PET-OMat-S (machine-learned potential) gives Zr3V2S2Se8 (space group P3m1) (remark: doubtful: it includes the strain energy of another functional's geometry) a formation energy per atom of -1.0 eV/atom. PBEsol predicts that KTlCl2 (space group P-3m1) has a hole conductivity effective mass (directional harmonic mean) of 1.186 m_e, a Hill-averaged shear modulus GH of 8.18 GPa, a Young's modulus E in the Hill approximation of 21.68 GPa, an elastic stiffness coefficient c11 of 26.25 GPa and an elastic stiffness coefficient c12 of 16.52 GPa. AM05 gives BaTiO3 (barium titanate) (space group Pm-3m) (lattice fixed to that of BaZrO3) (remark: doubtful) a hole conductivity effective mass (directional harmonic mean) of 1.255 m_e. revTPSS predicts that BaSrTiSnO6 (space group P4mm) (remark: doubtful) has an electron effective mass of 0.66 m_e. PBEsol gives Sc6BN7 (space group C2/m) an atomic volume of 10 Å³ per atom. MACE-MPA-0 (machine-learned potential) gives Cu2InGaO4 (space group C2/m) a lowest q = 0 optical phonon frequency ν_opt (minus sign if imaginary) of 83.61 cm-1. PBE predicts that OsRuAs4 (space group P2/m) (+1.5% strain applied along the [001] axis) has a calculated direct band gap of 0.735 eV. PBE gives LaPd5 (space group P6/mmm) (remark: doubtful: it includes the strain energy of another functional's geometry) a formation energy per atom of -0.5 eV/atom. MACE-MPA-0 (machine-learned potential) gives high quartz (silica) (+1.5% strain applied along the [1-100] axis) an elastic strain energy of 1.286 meV/atom and an applied uniaxial stress (σ > 0 for tension) of 1.983 GPa. rev-vdW-DF2 gives HfPtSe4 (space group C2/m) an atomic volume of 24 Å³ per atom. PET-OMAD-S (machine-learned potential) gives In4Sb3P (space group P-43m) a lowest q = 0 optical phonon frequency ν_opt (minus sign if imaginary) of 42.09 cm-1. PBEsol predicts that MnFe7 (space group Cmmm) (-0.5% biaxial strain in the (010) plane) has a magnetization M of 1.9 Bohr magnetons per atom. PBE gives L12 Fe3Pt (space group Pm-3m) an elastic stiffness coefficient c12 of 168.7 GPa, an elastic stiffness coefficient c44 of 63.57 GPa, a largest local magnetic moment (spin contribution) of 2.719 Bohr magnetons and a Poisson's ratio (Voigt–Reuss–Hill average) of 0.420. In experiments on it, the ordered moment is 2.7 μB (for Fe). PET-OMat-S (machine-learned potential) gives Si7C3Ge4 (space group R3m) an atomic volume of 16 Å³ per atom. PBE gives Pb2FeNbO6 (space group P4/mmm) (remark: doubtful) an atomic volume of 13 Å³ per atom. PBEsol gives NiAgCu2 (space group P2) (+4.5% (001) biaxial strain, out-of-plane dimension fixed) a mean nearest-neighbour (NN) spacing of 2.622 angstrom, a minimum first-shell distance around Cu of 2.599 angstrom and a maximum distance from Cu to its first-shell neighbors of 2.836 angstrom. LDA gives BaCaZr2O6 (space group P4/mmm) a formation energy per atom of -3.6 eV/atom. PBE+U gives Gd12Co6Sn (space group Im-3) a largest local magnetic moment (spin contribution) of 7.000 Bohr magnetons. LAK gives In3Ga2N4As (space group Imm2) a density of states within about 0.2 eV of the Fermi energy of 0.080 states/eV per atom. PBEsol predicts that CsLaS2 (space group R-3m) (+1% biaxial strain parallel to (0001)) has an elastic strain energy of 1.514 meV/atom and a mean biaxial stress (tension positive) of 0.774 GPa. LDA predicts that a sheet of TiSSe has a density of states within about 0.2 eV of the Fermi energy of 0.287 states/eV per atom. PBE predicts that rock-salt lithium iodide (at 3 GPa) has a lattice constant a of 5.793 angstrom, a crystal density of 4.573 g/cm3, a mean nearest-neighbour (NN) spacing of 2.896 angstrom, a minimum first-shell distance around I of 2.896 angstrom, a maximum distance from I to its first-shell neighbors of 2.896 angstrom and a dilatation ΔV/V of -10.93 %. Experiment gives LiI (B1, Fm-3m) at ambient pressure a density of 4.06 g/cm³. Experiment gives LiI (rock salt, Fm-3m) at ambient pressure a = 6 Å (X-ray diffraction). PBE gives rutile TiO2 (space group P42/mnm) (at 3 GPa) a hole conductivity effective mass (directional harmonic mean) of 2.949 m_e. Experiment gives TiO2 (anatase, I41/amd) at ambient pressure a hole mass of 0.8 m_e (298 K). PBEsol predicts that HgMg2SeTe2 (space group P3m1) (+2.4% (0001) biaxial strain, out-of-plane dimension fixed) has a mean nearest-neighbour (NN) spacing of 2.729 angstrom, a minimum first-shell distance around Hg of 2.824 angstrom and a maximum distance from Hg to its first-shell neighbors of 2.844 angstrom. r²SCAN predicts that ZrNbNi2 (space group Pm) has a formation energy per atom of -0.3 eV/atom. PBE gives InAlAsSb (space group R3m) (on the lattice of InAlPSb) (remark: doubtful) a density of states within about 0.2 eV of the Fermi energy of 0.044 states/eV per atom. PBE predicts that KLaBiTaO6 (space group P4mm) has a hole conductivity effective mass (directional harmonic mean) of 0.878 m_e. LDA predicts that V4ZrCN4 (space group R3m) (at 7.5 GPa) has a density of states within about 0.2 eV of the Fermi energy of 0.656 states/eV per atom. AM05 predicts that Pb2HgH6 (space group I4/mmm) (remark: doubtful: it includes the strain energy of another functional's geometry) has a formation energy per atom of 0.5 eV/atom. PBE0@PBE gives ZrHfO4 (space group P2_1/c) (-0.75% strain applied along the [001] axis) a calculated direct band gap of 6.448 eV. PBE gives Ba2ZrPbO6 (space group Fm-3m) (on the lattice of Ba2ZrTiO6) a lowest q = 0 optical phonon frequency ν_opt (minus sign if imaginary) of -115.9 cm-1, an average high-frequency dielectric constant of 4.951, a direction-averaged n(0) of 2.225 and a birefringence n∥ − n⊥ relative to the optic axis of 0.000. PET-OMat-S (machine-learned potential) gives Ba2CaMoO6 (space group Fm-3m) (-1.5% biaxial strain in the (001) plane) an atomic volume of 15 Å³ per atom. Measurements on unstrained Ba2CaMoO6 (Fm-3m) find a volume of 14.71 Å³/atom (diffraction).